DFT results

compound, symmetry, system, theory, remark, result, lab value
Ti2Ta2C3, C2/m, (001) surface, DFT (r2SCAN), -, r²SCAN ΔE_ads(H) -1.32 eV, -
In3Nb4O8, #187, -, r2SCAN+rVV10, -, magnetic moment 0.0 μB/atom, -
LaBiO3(110), #62, -, DFT (r2SCAN), perhaps lowered by a distortion, surface energy per unit area 0.4 J m⁻², -
KRu4Ga2As2, #139, -, r2SCAN+rVV10, the magnetic order is undecided, largest site-resolved magnetic moment 0.31 Bohr magnetons; spontaneous magnetization 0.10 T; Fermi-level spin polarization magnitude 44 %; E(lowest non-FM order) − E(FM) 1 meV per magnetic atom, -
CaP2O6N2H6, P21/c, -, r2SCAN+rVV10, -, formation energy -1.7 eV per atom, -
Cu4Nb4Mo3Se14, #148, -, r2SCAN+rVV10, -, ρ 7.01 g/cc; decomposition energy ΔEd (compound minus competing phases) 59 meV/atom; cohesive energy 4.68 eV per atom, -
ScInSe2, R-3m, -, r2SCAN+rVV10, -, formation energy -1.4 eV per atom, -
Pt2Cu3Be12Ge, #44, -, DFT (r2SCAN), -, formation energy -0.3 eV per atom, -
Bi3SnTa3WO16, P-1, -, DFT (r2SCAN), -, average volume per atom 14 Å³/atom, -
NbCuSi, P-62m, -, DFT (r2SCAN), -, magnetic moment 0.0 μB/atom, -
HfRh, Pm-3m, -, DFT (r2SCAN), -, shear modulus μ 25 GPa; E 72 GPa, -
Ni2O3, R-3c, -, DFT (r2SCAN), -, formation energy -1.1 eV per atom, Ni2O3 (phase not stated): formation enthalpy = -489.5 kJ/mol
Cd2Zn2PS2Br, #17, -, r2SCANh, -, calculated minimum direct band gap 2.21 eV; ρ 4.58 g/cc; decomposition energy ΔEd (compound minus competing phases) 62 meV/atom, -
PaBO4, #141, -, DFT (r2SCAN), -, average volume per atom 11 Å³/atom, -
RaHfS3, Pnma, -, r2SCAN+rVV10, -, formation energy -2.1 eV per atom, -
TlIn3(BO3)4, #167, -, "r2SCAN+rVV10, averaged at 300 K", -, mean hole effective mass mh* 2.21 m0, -
Nd2AlN3(021), #15, -, DFT (r2SCAN), -, surface energy per unit area 1.6 J m⁻², -
alpha-molybdenum disilicide(001), #139, slab: large, RPBE, -, C adsorption energy (RPBE) 1.84 eV; O adsorption energy (RPBE) -0.11 eV; carbon adsorption energy minus oxygen adsorption energy calculated with the RPBE functional 1.96 eV, -
ZnIn2SnP4(102), #121, -, DFT (r2SCAN), -, surface energy per unit area 0.8 J m⁻², -
barium oxide (BaO), #194, -, DFT (r2SCAN), -, bulk modulus B0 61 GPa, BaO (Fm-3m): bulk modulus = 72 GPa (powder)
Cu2BeGeS4, #121, -, r2SCAN+rVV10, -, ρ 4.12 g/cc; decomposition energy ΔEd (compound minus competing phases) 24 meV/atom; cohesive energy 4.17 eV per atom, -
MnTi3O8, #12, -, "a learned potential, on slabs that it relaxed and DFT didn't", -, "area-weighted surface energy of the Wulff shape (MLIP-relaxed slabs, no DFT relaxation) 0.74 J m⁻²; Wulff area fraction of the main facet family from slabs relaxed with a machine-learning potential but not with DFT 34 %; Wulff shape flatness (MLIP-relaxed slabs, no DFT relaxation) 1.04; elongation of the Wulff polyhedron based on surface slabs relaxed by a machine-learned force field instead of DFT 1.9; Wulff particle sphericity Ψ (surface slabs relaxed by a machine-learning force field, not DFT) 0.85", -
NaGaGe, #129, -, r2SCAN+rVV10, -, ρ 4.34 g/cc; decomposition energy ΔEd (compound minus competing phases) 38 meV/atom; cohesive energy 2.93 eV per atom; DOS at EF 0.16 per eV per atom, -
Zr5Ge2(30-1), #15, -, DFT (r2SCAN), -, surface energy per unit area 1.8 J m⁻², -